{"compound": "YMnPdGe2", "space_group": "I-4m2", "method": "DFT-PBEsol", "energy of formation [eV per atom]": -0.65}
{"compound": "Ni2Pt5Fe2Si", "space_group": "P4/mmm", "method": "DFT-PBEsol", "remark": "doubtful", "net moment [μB per atom]": 0.17}
{"compound": "SnAgSb", "space_group": "F-43m", "method": "vdW-DF-cx", "theoretical band gap [eV]": 0.00}
{"compound": "In2Ga2P3As", "space_group": "Pm", "system": "+0.75% biaxial strain in the (001) plane", "method": "DFT-PBEsol", "remark": "doubtful: the gap is so narrow that the bands may be inverted", "mean electron mass [electron masses]": 0.05}
{"compound": "GaAlSc5N7", "space_group": "R3m", "method": "DFT (LDA)", "remark": "doubtful: the gap is so narrow that the bands may be crossed or inverted", "theoretical smallest direct gap [eV]": 0.945}
{"compound": "Cu2CoMgB", "space_group": "P4/mmm", "method": "PET-OMat-S (machine-learned potential)", "bulk modulus [GPa]": 131}
{"compound": "Ru6Nb2Ta3Ni", "space_group": "P4mm", "method": "DFT-PBEsol", "remark": "without LO-TO splitting", "top optical phonon [cm⁻¹]": 230}
{"compound": "TiAl2BaO6", "space_group": "R-3", "method": "DFT-r2SCAN", "remark": "doubtful", "hole mass (harmonic mean over directions) [m_e]": 2.065}
{"compound": "CdMnMg2SeTe3", "space_group": "Pm", "system": "at the lattice parameters of Mg2CdHgSeTe3", "method": "DFT-r2SCAN", "hole mass (harmonic mean over directions) [m_e]": 0.454, "largest spin moment on one atom [μB]": 4.435}
{"compound": "HfSrBaS4", "space_group": "Cmmm", "system": "+1% equibiaxial strain in (001), other strain components zero", "method": "PET-MAD-S 1.6 (machine-learned potential)", "energy relative to the unstrained cell [meV/atom]": 2.249, "mean in-plane stress, positive in tension [GPa]": 1.324}
{"compound": "Tl4Se5Te", "space_group": "I4/m", "system": "at a pressure of 1 GPa", "method": "DFT-PBEsol", "volume [Å³ per atom]": 26.2}
{"compound": "Cu6LuN8", "space_group": "Fm-3m", "method": "DFT-PBEsol", "elastic constant C44 [GPa]": 31.58, "largest spin moment on one atom [μB]": 0.183, "Poisson's ratio (Hill average)": 0.428, "longitudinal speed of sound in a polycrystal [km/s]": 5.482, "transverse speed of sound in a polycrystal [km/s]": 1.943, "elastic Debye temperature [K]": 284.0}
{"compound": "TlAuI4", "space_group": "C2/m", "system": "at a pressure of 0.5 GPa", "method": "DFT-HSE06", "volume [Å³ per atom]": 41.5}
{"compound": "B2 GaCo", "space_group": "Pm-3m", "system": "+2.4% strain applied along the [001] axis", "method": "r2SCAN-L", "volume [Å³ per atom]": 11.6, "measured": "unstrained GaCo (Pm-3m): volume = 11.98 Å³/atom (diffraction)"}
{"compound": "Zn2RuZr3", "space_group": "I4/mmm", "system": "I4/mmm configuration, 67% heteroatomic pairs", "method": "optB88-vdW", "remark": "doubtful: it includes the strain energy of another functional's geometry", "energy relative to the P4/mmm order [meV/atom]": 45.99}
{"compound": "SnHf3O8", "space_group": "P-4m2", "method": "SCAN", "remark": "doubtful: it includes the strain energy of another functional's geometry", "energy of formation [eV per atom]": -3.35}
{"compound": "C2N4O4S3", "space_group": "C2/c", "method": "r2SCAN+D3(BJ)", "mean electron mass [electron masses]": 3.04}
{"compound": "La4N2O3", "space_group": "C2/m", "system": "(001) biaxial strain, ε = +2.4%", "method": "DFT-HSE06", "longest distance from N to its first shell of neighbours [Å]": 2.368, "strain normal to the (001) plane [%]": -2.234}
{"compound": "VW3Se5Te3", "space_group": "P3m1", "method": "rVV10", "energy of formation [eV per atom]": -0.15}
{"compound": "GaCo3Fe2", "space_group": "P-3m1", "system": "(0001) biaxial strain, ε = +1%", "method": "DFT-PBEsol", "remark": "doubtful", "energy relative to the unstrained cell [meV/atom]": 2.982}
{"compound": "AlGa3In4As8", "space_group": "P-4m2", "method": "PET-OMat-S (machine-learned potential)", "lowest optical phonon at the zone centre (negative if imaginary) [cm⁻¹]": 33.49}
{"compound": "Re4YBaP4", "space_group": "P4/mmm", "system": "at a pressure of 3 GPa", "method": "DFT (LDA)", "density of states within about 0.2 eV of the Fermi level [states/eV per atom]": 0.556}
{"compound": "Ga3BN2Sb2", "space_group": "Pm", "method": "DFT-PBEsol", "density of states within about 0.2 eV of the Fermi level [states/eV per atom]": 0.222}
{"compound": "CaRb2F2I2", "space_group": "I4/mmm", "method": "DFT-r2SCAN", "bulk modulus [GPa]": 21}